PbSiSe3 [No. 14]
functional: r2SCAN+rVV10
crystal density: 5.62 g/cm^3
energy above the convex hull of competing phases: 22 meV atom⁻¹
cohesive energy Ec: 3.76 eV per atom

NiBaC2 [No. 129]
functional: r2SCAN+rVV10
atomic volume: 20.7 A^3/atom

SrAl2ThO6 [I4/mmm]
functional: DFT-PBEsol
theoretical direct gap Eg^dir: 4.35 eV

Cu2MgO4 [I41/a]
functional: DFT (LDA)
crystal density: 5.55 g/cm^3

Cu2B2S3 [No. 63]
functional: DFT-HSE06
theoretical Eg: 1.49 eV

LuOCl [No. 59]
functional: DFT-HSE06
theoretical Eg: 6.70 eV

ZrCuKSe3 [No. 63]
functional: DFT-HSE06
formation energy: -1.30 eV per atom

SbSBr3Cl6 [No. 166]
functional: r2SCAN+D4
atomic volume: 28.9 A^3/atom

C14 Mg2Y
functional: DFT-r2SCAN
atomic volume: 26.1 A^3/atom
lab value: volume 25.65 Å³/atom (diffraction)

HgIBr [No. 62]
functional: r2SCAN+D4
crystal density: 6.08 g/cm^3

Lu7P3S6 [No. 162]
functional: DFT-r2SCAN
K0: 66 GPa

Ta3Os3Be2Si [P-62m]
functional: DFT-r2SCAN
atomic volume: 13.8 A^3/atom

Ag2Cs2F11 [No. 8]
functional: DFT-r2SCAN
remark: the magnetic order is undecided
net magnetization: 0.07 μB/atom

NaLiWO4 [Cmcm]
functional: DFT-PBE
net magnetization: 0.00 μB/atom

RbAuI4O12 [No. 5]
functional: r2SCAN+rVV10
formation energy: -0.51 eV per atom

CrCa2SbO6 [No. 163]
functional: r2SCAN+U
theoretical direct gap Eg^dir: 3.54 eV

Mn3CdS4 [No. 215]
functional: DFT-r2SCAN
maximum on-site magnetic moment: 4.19 μ_B
μ0M: 0.00 T
min(E_non-FM) − EFM: -130 meV per magnetic atom

CuNiTe2O6 [No. 14]
functional: DFT-r2SCAN
maximum on-site magnetic moment: 1.62 μ_B
μ0M: 0.00 T
min(E_non-FM) − EFM: -18 meV per magnetic atom

PdRb4C16Cl6 [No. 8]
functional: r2SCAN+rVV10
formation energy: -0.75 eV per atom

BiSc3 [No. 221]
functional: DFT-PBE
formation energy: -0.32 eV per atom

HgKAs [No. 129]
functional: DFT-r2SCAN
atomic volume: 28.1 A^3/atom
lab value: HgKAs (P63/mmc): volume 29.24 Å³/atom (diffraction)

V3O7 [P63/m]
functional: PBE+U
remark: the magnetic order is undecided
net magnetization: 0.10 μB/atom

CoB4 [Pnnm]
functional: DFT-r2SCAN
net magnetization: 0.24 μB/atom

FeMn3O8 [No. 65]
functional: r2SCAN+U
atomic volume: 9.4 A^3/atom

CsAgSiCl6 [P21], anion: Cl
functional: r2SCAN+rVV10
hydrolysis reaction energy ΔE for HCl generation: -0.67 eV per H₂O

Os2SrBaO6 [No. 123]
functional: DFT-r2SCAN
formation energy: -1.91 eV per atom

HfNaRbF6 [No. 63]
functional: DFT-r2SCAN
atomic volume: 16.8 A^3/atom

KNbAs2O8 [No. 12]
functional: r2SCAN+rVV10
crystal density: 3.74 g/cm^3
energy above the convex hull of competing phases: 17 meV atom⁻¹
cohesive energy Ec: 5.00 eV per atom

ScSr2O3Cl [No. 129]
functional: DFT-r2SCAN
theoretical direct gap Eg^dir: 4.88 eV

OsCrSr2O6 [No. 124]
functional: r2SCANh
net magnetization: 0.00 μB/atom
lab value: OsCrSr2O6 (R-3): saturation moment per atom 0.022 μB (polycrystal, 4.5 K, vibrating-sample magnetometry up to 35 T)

TeSe2 [P2/m]
functional: r2SCAN+D4
formation energy: 0.03 eV per atom

Mn4La2BaSi4 [No. 139]
functional: DFT-r2SCAN
crystal density: 5.13 g/cm^3
energy above the convex hull of competing phases: 78 meV atom⁻¹
cohesive energy Ec: 4.27 eV per atom
N(EF): 0.55 per eV per atom